Calculated properties

Formula	Space group	Case	Theory	V/N [Å³/atom]	measured
AuGeLi₂	F4̄3m, no. 216	-	LAK	15	volume 14.68 Å³/atom (diffraction)
CuAu-ordered In₀.₅Ga₀.₅Sb	-	-	DFT (PBE)	34	-
GaIn₃N₆Sc₂	Cm, no. 8	under biaxial strain of -1.2% in the (001) plane	DFT (PBEsol)	12	-
Nb3W3C2N4	Cm	+1.5% biaxial strain in the (001) plane	DFT (PBE)	11	-
INSr₂	R3̄m, no. 166	-	PBE+D3(BJ)	27	volume 26.83 Å³/atom (diffraction)
Al2NP	P3m1	-1.5% biaxial strain in the (10-10) plane	DFT (r2SCAN)	15	-
AlCo₂Ti	P4/mmm, no. 123	[001] axis strained uniaxially by -1.5%	DFT (PBEsol)	12	-
Pb6PAs3	R-3m	+1% biaxial strain in the (0001) plane	rev-vdW-DF2	35	-
CGe₇	Amm2, no. 38	-	DFT (PBE)	21	-
Na₂O₃Zn₂	P4₃2₁2, no. 96	under biaxial strain of -1% in the (100) plane	PET-OMat-S+D3(BJ) (machine-learned potential)	13	unstrained Na2O3Zn2 (P21/c): volume 12.91 Å³/atom (diffraction)
CaGa₂O₆Pb	R3̄, no. 148	P = 3 GPa	DFT (PBEsol)	13	-
ordered Zr₀.₂₅Hf₀.₇₅O₂	C222, no. 21	under biaxial strain of +2% in the (010) plane	DFT (PBEsol)	14	-
CdGeMgO₆W	R3, no. 146	-	PET-OMat-S (machine-learned potential)	13	-
MoO₈TaV	Cm, no. 8	-	PET-OMat-S (machine-learned potential)	14	-
Ge₂TaZr	Pmmm, no. 47	-	DFT (PBE)	18	-
α-CTa₂	-	under biaxial strain of -2% in the (0001) plane	DFT (PBE)	14	unstrained CTa2 (P-3m1): volume 13.77 Å³/atom (293 K, diffraction)